Simulation summary

compound; space group; system; theory; remark; calculated VBM–CBM gap [eV]; measured
rock-salt tantalum monocarbide; Fm-3m; -2.4% biaxial strain in the (111) plane; GW (G0W0 from PBEsol); -; 0.00; -
ScPt5Sb; P4/mmm; -; HISS+SOC; -; 0.00; -
HI3; P21/m; at 6 GPa; PBEsol+D3; -; 0.00; -
MgZnSe2; Pmn21; -; DFT-HSE06; -; 2.95; -
ScOs2; Fd-3m; -; DFT-HSE06; -; 0.00; ScOs2 (P63/mmc): band gap = 0 eV (a metal, no gap)
La2Pd2Tl; P4/mbm; -; v2-sregTM; -; 0.00; -
ZrTi2S3Se3; Cm; -; r²SCAN+D3(BJ); doubtful: the gap is so narrow that the bands may be crossed or inverted; 0.03; -
KAlSe2; I-42d; at 4 GPa; DFT-HSE06; -; 3.82; -
TaPb2; Fddd; +3% uniaxial strain along [010], other dimensions held; OFR2; -; 0.00; -
BaVNiP2; I-4m2; +2% biaxial strain in the (001) plane, other dimensions held; OFR2; -; 0.00; -
Zn5Te2SSe2; P1; P1 order with 67% unlike pairs; GW (G0W0 from r²SCAN); -; 2.57; -
C10H8N2O2Se; P-1; -; HSE06+D3(BJ); -; 3.25; -
carbon dioxide; Cmce; -; DFT (LDA); -; 6.09; -
wolframite-type GaTaO4; P2/c; -2% biaxial strain in the (010) plane; DFT-HSE06; -; 5.27; unstrained GaTaO4 (P2/c): band gap = 4.61 eV (powder, diffuse reflectance)
Sc3Zr3MnSb2; P-62m; at 1 GPa; vdW-DF2; -; 0.00; -
LaPS; Pnma; -; DFT-HSE06; -; 0.76; -